Computed values

At the DFT-LDA level, Cr3MoO12 (Cmmm) shows a volume of 11.8 Å^3/atom. At the PET-OMat-S (machine-learned potential) level, CoMgO2 (R-3m, No. 166) shows a volume of 9.7 Å^3/atom. At the SevenNet-0 (machine-learned potential) level, AlNi4Si (P-6m2, No. 187) shows a volume of 11.2 Å^3/atom. At the PBE+U level, Na3Cr2FeO6 (C2/m) shows a volume of 10.8 Å^3/atom. At the GGA-PBEsol level, Al2AgCo (P4/mmm, No. 123) shows a volume of 13.6 Å^3/atom. According to DFT-LDA, AgLaNCl (R3m) (+3% biaxial strain in the (0001) plane) has a volume of 19.6 Å^3/atom. In experiments on FeB (Pnma), the volume is 8.23 Å³/atom (300 K, diffraction). According to GGA-PBE, beta-iron monoboride has a volume of 7.9 Å^3/atom. At the GGA-PBEsol level, HgLa3 (P6_3/mmc, No. 194) shows a volume of 29.8 Å^3/atom. According to GGA-PBE, ZnMgTe2 (P-4m2, No. 115) (+2% biaxial strain parallel to (001)) has a volume of 32.3 Å^3/atom. At the Stillinger-Weber (force field) level, Hg5SSe2Te2 (Imm2, No. 44) shows a volume of 29.6 Å^3/atom. According to GGA-PBE, Al4SbAs3 (P-43m, No. 215) has a volume of 25.1 Å^3/atom. According to SevenNet-0+D3(BJ) (machine-learned potential), AlGa4N5 (R3m, No. 160) has a volume of 11.3 Å^3/atom. In the lab, unstrained SnTe (Fm-3m) shows a volume of 31.11 Å³/atom (diffraction). According to rev-vdW-DF2, SnTe (tin monotelluride) (Cmcm, No. 63) (ε_[100] = -1%, uniaxial) has a volume of 31.8 Å^3/atom. According to GGA-PBEsol, yttrium hafnate pyrochlore (-2% biaxial strain parallel to (001)) has a volume of 12.4 Å^3/atom. At the rev-vdW-DF2 level, AsSI (arsenic sulfoiodide) (Pnma, No. 62) (+1% biaxial strain parallel to (001)) shows a volume of 27.4 Å^3/atom. At the PW91 level, Ga3ScO6 (Cm, No. 8) shows a volume of 11.6 Å^3/atom. At the GGA-PBE level, TiW2ZrSi4 (Pmm2, No. 25) (+0.5% biaxial strain parallel to (100)) shows a volume of 15.9 Å^3/atom. At the GGA-PBEsol level, Hg8SSe3Te4 (C2/m, No. 12) shows a volume of 24.6 Å^3/atom. In the lab, RuSb2 (Pnnm) shows a volume of 21.05 Å³/atom (diffraction). According to PET-MAD-S 1.6+D3(BJ) (machine-learned potential), marcasite-type ruthenium diantimonide has a volume of 21.2 Å^3/atom. In experiments on ZrO2 (Fm-3m), the volume is 11.34 Å³/atom (diffraction). According to GGA-PBE, cubic zirconium oxide has a volume of 11.2 Å^3/atom. At the r2SCAN+D3(BJ) level, PBr3 (phosphorus(III) bromide) (P6_3, No. 173) shows a volume of 33.4 Å^3/atom. At the vdW-DF-cx level, SnHfS4 (P-3m1, No. 164) (+2.4% biaxial strain parallel to (0001)) shows a volume of 23.0 Å^3/atom. At the CHGNet 0.3.0+D3(BJ) (machine-learned potential) level, AlGaScN3 (I4mm, No. 107) (-3% biaxial strain parallel to (001)) shows a volume of 9.5 Å^3/atom. According to GGA-PBE, ZrSiCSn (P3m1, No. 156) has a volume of 17.6 Å^3/atom.